Calculated properties

Q: What does G0W0 with spin-orbit coupling give for Ba4Nb2O9 (space group P321)?
A: The computed band gap is 5.8 eV.

Task: estimate the r2SCAN+rVV10 result for ZrNI (space group R-3m).
Answer: net magnetization 0.0 μB/atom

Q: What does r2SCAN give for Ag6AuIn (space group P-6m2)?
A: The V/N is 18 Å3/atom.

Task: estimate the PBEsol result for Ni6PbY12 (space group Im-3).
Answer: shear modulus G 27 GPa and E 72 GPa

Q: What does r2SCAN give for AlCTaTi (space group P6_3mc)?
A: The compression modulus is 178 GPa.

Q: What does r2SCAN+rVV10 give for BaCaSn (space group Pnma)?
A: The net magnetization is 0.0 μB/atom.

Task: estimate the r2SCAN+U fit to orders, Monte Carlo result for double perovskite Ba2MoNiO6 (transition: Néel).
Answer: T_N from exchange constants fitted to spin-configuration energies 37 K
Measurements on it find a Néel temperature of 64.3 K (for Ni, of the Ni moments, by neutron diffraction, on a powder).

Task: estimate the r2SCAN result for the (20-21) CRe2 surface (space group P6_3/mmc).
Answer: work function φ 5.1 eV

Q: What does r2SCAN+rVV10 give for Al4C4Si (space group Pnma)?
A: The V/N is 11 Å3/atom.
Experimentally, Al4C4Si (P63mc) has a volume of 11.20 Å³/atom (298 K, diffraction).

Task: estimate the r2SCAN result for the (110) Ni2PPd surface (space group I-4) (without spin polarization).
Answer: specific surface energy 1.4 J/m2

Task: estimate the LAK result for LiP3Si2 (space group Cmc2_1).
Answer: ρ 2.23 g/cc and decomposition energy (negative if stable) -21 meV atom⁻¹

Task: estimate the r2SCAN+rVV10 result for As3In4Sb (space group P-43m).
Answer: ρ 5.63 g/cc, decomposition energy (negative if stable) 18 meV atom⁻¹, cohesion energy 3.12 eV/atom and DOS at the Fermi level 0.00 per eV per atom

Task: estimate the r2SCAN result for N6Nb5 (space group P6_3/mcm).
Answer: compression modulus 288 GPa

Q: What does r2SCAN give for CoGa2Gd (space group Cmmm)?
A: The shear modulus G is 48 GPa and the E is 122 GPa.

Task: estimate the r2SCAN result for TiW3 (space group Fm-3m).
Answer: V/N 16 Å3/atom

Q: What does r2SCAN+rVV10 give for SSeSn2 (space group Pmc2_1)?
A: The ρ is 5.57 g/cc, the decomposition energy (negative if stable) is 5 meV atom⁻¹ and the cohesion energy is 3.67 eV/atom.